First-principles data

Li2WO4 (space group R-3) by DFT-HSE06 -> ε∞ 2.64, refraction index 1.62, birefringence magnitude 0.002, electronic zero-frequency reflectivity R(0) 0.056, electronic polarizability volume 7.96 Å³ per formula unit [experiment: refractive index = 1.658 (powder, at 589 nm, in the basal plane, grain immersion)]